We ran DFT (r2SCAN) on Ga5InAs6 (space group P3m1, #156) ([0001] axis strained uniaxially by -3%) (remark: without LO-TO splitting) and found that its top optical phonon is 289 cm⁻¹.
We ran DFT (PBE) on SnPdAg2 (space group Pm, #6) and found that its energy of formation is -0.17 eV per atom.
We ran optB88-vdW on IrSi2 (space group Fm-3m, #225) ([001] axis strained uniaxially by +1.2%) and found that its lowest optical phonon at the zone centre (negative if imaginary) is 241.5 cm⁻¹.
We ran DFT (PBE) on Na2SiMoO6 (space group R-3, #148) (remark: doubtful: it includes the strain energy of another functional's geometry) and found that its energy of formation is -2.09 eV per atom.
We ran DFT (PBE) on C16 Zr2Ni (space group I4/mcm) and found that its volume is 18.4 Å³ per atom. Measurements on it find a volume of 18.32 Å³/atom (diffraction).
We ran SCAN on ReSnS3Se (space group P3m1, #156) and found that its theoretical band gap is 0.00 eV.
When In2AlP3 (space group P3m1) (+2% biaxial strain in the (11-20) plane) is calculated with HSE06@PBE, the theoretical smallest direct gap is 1.418 eV.
We ran DFT (PBEsol) on a sheet of ZrPtS2Se2 (+1.6% biaxial strain in its plane) (remark: doubtful) and found that its electron affinity is 5.23 eV.
When In3ScO6 (space group R3, #146) is calculated with PET-OMat-S (machine-learned potential), the lowest optical phonon at the zone centre (negative if imaginary) is 123.7 cm⁻¹.
When SnTiS4 (space group P-3m1, #164) is calculated with GW (G0W0 from PBE), the theoretical band gap is 1.12 eV.
When a sheet of NiBr2 is calculated with DFT (PBEsol), the electron affinity is 5.13 eV.
When MoAsF (space group R3m, #160) ([1-100] axis strained uniaxially by +1.5%) is calculated with PBE+D3(BJ) (remark: doubtful), the mean electron mass is 0.92 electron masses.